DFT results

Mg2AlBiO6 (R3), +1.6% biaxial strain in the (0001) plane, other dimensions held; HSE06; calculated smallest direct gap: 3.138 eV; energy relative to the unstrained cell: 6.902 meV/atom; mean in-plane stress, positive in tension: 6.664 GPa
Sc2InAl2N5 (P-1); SevenNet-l3i5+D3(BJ) (machine-learned potential); lowest optical phonon at the zone centre (negative if imaginary): -122.9 cm⁻¹
η-AuSn4 (Ccce), +1.8% shear strain between [001] and [100]; vdW-DF3-opt2; calculated band gap: 0.00 eV
CuS2O7 (P-1); GGA-PBEsol; volume: 13.7 Å³/atom
RbLiSe (P4/nmm), +2.4% uniaxial strain along [100]; rev-vdW-DF2; lowest optical phonon at the zone centre (negative if imaginary): 64.92 cm⁻¹
rutile MoO2 (P4_2/mnm), -0.75% biaxial strain in the (110) plane; PET-OMat-S (machine-learned potential); volume: 11.8 Å³/atom; vs expt.: unstrained MoO2 (P42/mnm): volume = 11.02 Å³/atom (diffraction)
LaCoNb2O7Br (P4/mmm); GGA-PBEsol; net moment: 0.24 μB/atom
B6PBi3Sb2 (P3m1), +2.4% uniaxial strain along [1-100], other dimensions held; HSEsol; calculated smallest direct gap: 0.216 eV
ordered In0.5Ga0.5Se (P4/mmm); GGA-PBEsol; density of states within about 0.4 eV of the Fermi level: 0.366 states/eV per atom
LaNiO2 (P4/mmm); AM05+U; calculated band gap: 0.00 eV
Ga6AsSb5 (R3); PET-OMAD-S (machine-learned potential); bulk modulus: 50 GPa
AlSF (Amm2); B3PW91; calculated band gap: 4.41 eV
Ti4PtS10 (C2/m), +1% biaxial strain in the (001) plane; r²SCAN+rVV10; volume: 19.5 Å³/atom
HfPtS3Te (P3m1), +4.5% uniaxial strain along [0001]; HSE06; calculated smallest direct gap: 1.408 eV; median energy of the optical transitions: 3.513 eV
Co2Ag3Cu2 (C2/m); MACE-MPA-0 (machine-learned potential) (remark: without LO-TO splitting); top optical phonon: 216 cm-1
Hf2O (P-3m1); HSE06; density of states within about 0.2 eV of the Fermi level: 0.182 states/eV per atom; mean Fermi velocity: 8.146 10⁵ m/s
CaSe (P6_3/mmc); GGA-PBEsol; shear modulus (Hill average): 32.46 GPa; Young's modulus (Hill average): 80.44 GPa; elastic constant C11: 88.50 GPa; elastic constant C12: 35.02 GPa; elastic constant C13: 24.72 GPa
CsBe4As3 (P4/mmm); SevenNet-0 (machine-learned potential); elastic constant C44: 20.34 GPa; Poisson's ratio (Hill average): 0.298; longitudinal speed of sound in a polycrystal: 3.960 km/s; transverse speed of sound in a polycrystal: 2.124 km/s; elastic Debye temperature: 263.8 K
B-Ta2O5, +1.5% uniaxial strain along [100]; WC; energy relative to the unstrained cell: 2.099 meV/atom; uniaxial stress, positive in tension: 3.745 GPa
YSb2O4Cl (P4/mmm); N12 (remark: without LO-TO splitting); top optical phonon: 561 cm-1
Sc3Ag3VTe8 (R-3m); GGA-PBEsol; lattice constant a: 7.978 Å; lattice constant c: 21.44 Å; density: 6.450 g/cm³; mean distance to the nearest neighbour: 2.842 Å; shortest distance from Ag to its first shell of neighbours: 2.938 Å; longest distance from Ag to its first shell of neighbours: 2.946 Å
CrInTe4 (P2/m), -4.5% uniaxial strain along [010], other dimensions held; HSE06; density of states within about 0.4 eV of the Fermi level: 0.183 states/eV per atom; largest spin moment on one atom: 3.309 μB; uniaxial stress, positive in tension: -3.881 GPa
FePdB2 (Imma); GGA-PBEsol; volume: 8.9 Å³/atom
C2H8Cl2N4Se2Zn (P-1); rVV10; bulk modulus: 12 GPa
ordered Ga0.5Al0.5Se (P-6m2); rMGGAC; onset of strong absorption (10 per μm): 3.306 eV; reflectance at 589 nm: 19.39 %; refractive index at 589 nm: 2.574; extinction coefficient at 589 nm: 0.000; refractive index at 193 nm: 2.408; extinction coefficient at 193 nm: 2.286
V4C2InSn (P-6m2); HSE06 (remark: doubtful: the result may have an error that comes from the set-up or the analysis); elastic constant C11: -41.04 GPa; elastic constant C12: -227.0 GPa; elastic constant C13: 167.9 GPa; elastic constant C33: 258.6 GPa
Zn2SiO4 (I-42d); HSE06+BSE; refractive index at 589 nm with excitons: 1.794; vs expt.: Zn2SiO4 (willemite, R-3): refractive index = 1.69 (at 589 nm, single value listed)
La2GdAg (I4/mmm); GGA-PBEsol; density: 7.772 g/cm³; mean distance to the nearest neighbour: 3.256 Å; lattice constant a: 5.207 Å; lattice constant c: 17.11 Å; mean distance from the Gd site to its 4 nearest neighbours: 3.137 Å
Mg2TaN3 (C2/c), -0.75% uniaxial strain along [010]; GGA-PBEsol; calculated band gap: 1.54 eV
C16H11BrO (P2_1/c), at 3 GPa; DD-r²SCANH; calculated band gap: 3.30 eV
La8P4Se2S (C2/m), -0.8% uniaxial strain along [010]; HSE06; calculated band gap: 0.00 eV
Li2O (Pnma), +0.75% uniaxial strain along [001]; PET-MAD-S 1.6+D3(BJ) (machine-learned potential); energy relative to the unstrained cell: 0.211 meV/atom; uniaxial stress, positive in tension: 1.196 GPa